First-principles data

Calculations on NiPt₃Ge₂Si₂ (Pm, #6) with DFT (PBEsol) yield a heat of formation of -0.6 eV/atom.

Calculations on Ge2Sc2Te5 (P-3m1) with LAK (remark: doubtful: it includes the strain energy of another functional's geometry) yield a heat of formation of -0.6 eV/atom.

With DFT (PBEsol), we obtain for TaNb2P3 (P-6m2) (remark: doubtful: it includes the strain energy of another functional's geometry) a heat of formation of -1.1 eV/atom.

With MACE-MPA-0 (machine-learned potential), we obtain for NbZrPb₂O₆ (P4/mmm, #123) a heat of formation of -2.3 eV/atom.

Calculations on Hf2ZrO6 (Immm) with DFT (PBEsol) yield a heat of formation of -3.6 eV/atom.

With r²SCAN+rVV10, we obtain for CuCdO₂ (P4/mmm, #123) (remark: doubtful: it includes the strain energy of another functional's geometry) a heat of formation of -0.9 eV/atom.

Calculations on Al₃PBiSb (P3m1, #156) with PET-OMat-S (machine-learned potential) yield a heat of formation of -0.1 eV/atom.

Experiment gives MnCo2Si (Fm-3m) a formation enthalpy of -169.6 kJ/mol (powder, 298 K, high-temperature direct synthesis calorimetry). Calculations on Heusler MnCo₂Si with DFT-LDA yield a heat of formation of -0.4 eV/atom.

With DFT (PBEsol), we obtain for ordered In₀.₈Ga₀.₂Sb₀.₂As₀.₈ (I4̄m2, #119) a heat of formation of -0.2 eV/atom.

With PET-OMat-S (machine-learned potential), we obtain for NbAs2 (Pa-3) a heat of formation of 0.2 eV/atom.

Calculations on Bi₂Cs (Fd3̄m, #227) with SevenNet-l3i5 (machine-learned potential) yield a heat of formation of -0.3 eV/atom.

Calculations on Ta2TiVGe4 (P2/m) with DFT (PBEsol) yield a heat of formation of -0.1 eV/atom.

In the lab, Au2Al (phase not stated) shows a formation enthalpy of -25 kcal/mol (298 K). With PBEsol+D3(BJ), we obtain for MoSi2-type Au2Al (I4/mmm) a heat of formation of -0.4 eV/atom.

With DFT (PBE), we obtain for TaLi₇O₆ (R3, #146) (remark: doubtful: it includes the strain energy of another functional's geometry) a heat of formation of -2.2 eV/atom.

Calculations on Sn₃MgO₄ (P4mm, #99) with DFT-LDA (remark: doubtful: it includes the strain energy of another functional's geometry) yield a heat of formation of -1.8 eV/atom.

Experimentally, Ge2Sb2Te5 (layered tetradymite-like, P-3m1) has a formation enthalpy of -96.16 kJ/mol, or -0.1107 eV/atom (298 K, silver-saturated, extrapolated from 455-505 K, EMF of galvanic cells). Calculations on Ge₂Sb₂Te₅ (Cm, #8) with PBEsol+SOC (remark: doubtful: it includes the strain energy of another functional's geometry) yield a heat of formation of 0.0 eV/atom.

With DFT-LDA, we obtain for Ta2VMoC2 (P3m1) (remark: doubtful: it includes the strain energy of another functional's geometry) a heat of formation of -0.5 eV/atom.

Calculations on YGaAl2O6 (R32) (R3 order with 25% unlike pairs) with DFT (PBE) yield a heat of formation of -2.7 eV/atom.

With DFT-LDA, we obtain for PbZn2I6 (R3m) a heat of formation of -0.9 eV/atom.

With DFT (r2SCAN), we obtain for Cr₂Mo₂CN₃ (P3̄m1, #164) (remark: doubtful: it includes the strain energy of another functional's geometry) a heat of formation of -0.4 eV/atom.

Calculations on CrHg₂O₄ (I4/mmm, #139) with DFT (PBE) yield a heat of formation of -0.8 eV/atom.

With DFT (r2SCAN), we obtain for Mg5S3Se2 (R3m) (remark: doubtful: it includes the strain energy of another functional's geometry) a heat of formation of -1.6 eV/atom.

With PBE+D3(BJ), we obtain for ordered GaTe₀.₅Se₀.₂₅S₀.₂₅ (P3m1, #156) a heat of formation of -0.4 eV/atom.

Calculations on ordered W₀.₅Mo₀.₅Te₂ (Cm, #8) with DFT (r2SCAN) (remark: doubtful: it includes the strain energy of another functional's geometry) yield a heat of formation of -0.2 eV/atom.

Calculations on PbSi₃C₄ (Amm2, #38) (Imm2-ordered) with DFT (r2SCAN) (remark: doubtful: it includes the strain energy of another functional's geometry) yield a heat of formation of 0.3 eV/atom.

With DFT (r2SCAN), we obtain for LaRbSi₄ (Pmmm, #47) (remark: doubtful: it includes the strain energy of another functional's geometry) a heat of formation of -0.3 eV/atom.

With PET-OMat-S (machine-learned potential), we obtain for PtNi₃ (R3̄m, #166) a heat of formation of 0.0 eV/atom.

Calculations on MgCuO2 (Cm) with DFT (PBEsol) (remark: doubtful: it includes the strain energy of another functional's geometry) yield a heat of formation of -1.5 eV/atom.

With DFT (PBEsol), we obtain for ordered Ge₀.₂₅Si₀.₇₅O₂ (P312, #149) a heat of formation of -2.6 eV/atom.

With DFT (r2SCAN), we obtain for PtHfSe₄ (C2/m, #12) (remark: doubtful: it includes the strain energy of another functional's geometry) a heat of formation of -0.9 eV/atom.

Calculations on Ni₂Pb₂OF₆ (Fd3̄m, #227) with PBE+U yield a heat of formation of -2.2 eV/atom.

With PBE+U, we obtain for Zn₄Pd₁₃Gd₆ (Im3̄m, #229) a heat of formation of -0.8 eV/atom.